PBEsol gives cubic Cr1 Mn2 Pt1 (Fm-3m) (remark: doubtful) a bulk modulus of 143 GPa.
PBEsol gives tetragonal Ba1 Cs1 F1 Te1 (P4/nmm) a harmonic mean of the directional hole effective masses of 1.190 m0.
PBEsol gives monoclinic Al2 C1 Ce2 Ru2 (C2/m) (uniaxial strain ε = -1.5% along [100]) a mean density of states in a window of roughly ±0.2 eV centred on E_F of 1.749 states/eV per atom, a DOS spin polarization near E_F of 46.23 %, a maximum local spin moment of 0.364 Bohr magnetons, a ΔE vs. the undeformed cell of 0.696 meV atom⁻¹ and a stress along the uniaxial loading direction (positive for tension) of -0.961 GPa.
Experiment gives CH4N2S (P21/c) at ambient pressure a volume of 11.88 Å³/atom (diffraction). HSE06+D3 predicts that monoclinic CH4N2S (P2_1/c) (external pressure of 2 GPa) has a volume per atom of 11 A^3/atom.
r²SCAN predicts that orthorhombic Al1 Cd1 F5 (Immm) has a volume per atom of 13 A^3/atom.
r²SCAN gives orthorhombic Cu1 In2 Na1 Se4 (Fmm2) a cell parameter a of 8.449 Å, a lattice parameter b of 8.454 Å, a lattice parameter c of 12.20 Å, a density of 4.817 g cm⁻³ and a nearest-neighbor distance averaged over all atoms of 2.521 Å.
rVV10 gives triclinic C6H8B2Te4 (P-1) (external pressure of 1 GPa) a harmonic mean of the directional hole effective masses of 0.976 m0.
r²SCAN gives TaPd3 (Pmmn) a density of 13.65 g cm⁻³, a nearest-neighbor distance averaged over all atoms of 2.744 Å, a cell parameter a of 4.562 Å, a lattice parameter b of 5.491 Å, a lattice parameter c of 4.860 Å and an average nearest-neighbor distance at the 12-coordinate Pd site of 2.783 Å.
MS0 gives tetragonal Al2 Ge1 Ru2 Ta1 (I4/mmm) a calculated band gap of 0.0 eV.
r²SCAN+D3(BJ) predicts that tetragonal Ga1 In2 S1 Te2 (P4mm) has a formation energy from the elements of -0.2 eV atom⁻¹.
PBEsol predicts that cubic Al1 Fe1 Os1 Ti1 (F-43m) has a volume per atom of 13 A^3/atom.
PBEsol+DMFT gives TiAg5 (Cmmm) (on the lattice of MnAg5) a largest long-lived d-shell local moment in the paramagnetic state of 1.090 Bohr magnetons, a max. d-shell μ_inst of 1.924 Bohr magnetons and a ratio of the quasiparticle effective mass to the band mass of 1.832.
PBEsol gives rhombohedral C1 Hf1 Mo1 N1 (R3m) a mean density of states in a window of roughly ±0.2 eV centred on E_F of 0.374 states/eV per atom and an average electron speed at the Fermi level of 5.222 10⁵ m/s.
LAK predicts that Pb3CdSe4 (I4/mmm) has a conduction-band effective mass of 0.29 m0.
HSE06 gives monoclinic Ag2 Ca2 Mn1 Ni7 (Pm) a magnetic moment of 0.8 μ_B/atom.
SG4 predicts that C22H18O2 (P-1) (remark: doubtful) has a harmonic mean of the directional hole effective masses of 4.042 m0.
r²SCAN predicts that monoclinic C4 Nb3 Sc1 Y1 (Cm) ((001)-plane biaxial strain: +1.2%) has a mean density of states in a window of roughly ±0.2 eV centred on E_F of 0.331 states/eV per atom, a ΔE vs. the undeformed cell of 5.259 meV atom⁻¹ and an average in-plane stress (σ_xx + σ_yy)/2 (tensile > 0) of 5.041 GPa.
HSE06 predicts that trigonal Nb7 O30 W6 (P3) has a mean density of states in a window of roughly ±0.4 eV centred on E_F of 0.247 states/eV per atom.
SevenNet-l3i5 (machine-learned potential) predicts that rhombohedral La1 O2 Zr1 (R-3m) has a volume per atom of 15 A^3/atom.
r²SCAN gives In4GaSb5 (R-3m) (at 2 GPa) a volume per atom of 26 A^3/atom.
r²SCAN-L gives rhombohedral Mg2 O8 Sr1 V2 (R3m) a calculated band gap of 2.8 eV.
PET-OMat-S (machine-learned potential) predicts that Mo3GaC2 (P63/mmc) has a softest optical mode frequency at q = 0 (negative if unstable) of 56.26 cm-1.
SCAN0 predicts that MgGe2I6 (C2/m) has a calculated min. direct gap of 3.741 eV.
HSE06 predicts that tetragonal Ga1 P6 Sc5 (P4/mmm) has a calculated band gap of 0.0 eV.